Computed values

AuTi7 (P4/mmm) by r2SCAN => enthalpy of formation -0.09 eV atom⁻¹
SnCuAuZr (F-43m) by MACE-MPA-0 (machine-learned potential) => enthalpy of formation -0.22 eV atom⁻¹
YLaO2H2 (P-4m2), superlattice, 2/2 stacking by HSE06 => enthalpy of formation -2.34 eV atom⁻¹
Mg2CaP2O8 (P-3) by r2SCAN => enthalpy of formation -2.98 eV atom⁻¹
CuIrZr4 (Cmmm) by r2SCAN => enthalpy of formation -0.43 eV atom⁻¹
ZrZnF6 (R-3) by HSE06 => enthalpy of formation -3.41 eV atom⁻¹
In2MnZr6 (P-62m) by HSE06 => enthalpy of formation -0.04 eV atom⁻¹
FeB-type HfSi by PBEsol => enthalpy of formation -0.90 eV atom⁻¹ [observed: formation enthalpy = -142 kJ/mol (298 K)]
CsLiZnS2 (I-4m2) by PBEsol => enthalpy of formation -1.18 eV atom⁻¹
Ga2ZnPdCa (I-4m2) by HSE06 (remark: doubtful: it includes the strain energy of another functional's geometry) => enthalpy of formation -0.56 eV atom⁻¹
HgPbS (P3m1) by LDA => enthalpy of formation -0.33 eV atom⁻¹
IrNiRu (I4mm) by r2SCAN => enthalpy of formation 0.08 eV atom⁻¹
InB5Sb6 (P3m1) by LDA (remark: doubtful: it includes the strain energy of another functional's geometry) => enthalpy of formation 0.42 eV atom⁻¹
GaAlIn2S4 (C2) by r2SCAN => enthalpy of formation -0.78 eV atom⁻¹
AgTlTe (P-6m2) by LDA => enthalpy of formation -0.07 eV atom⁻¹ [observed: AgTlTe (Pnma): formation enthalpy = -64 kJ/mol (at 298 K, by electromotive force measurements)]
Sn2Ca (Cmcm) by HSE06 => enthalpy of formation -0.38 eV atom⁻¹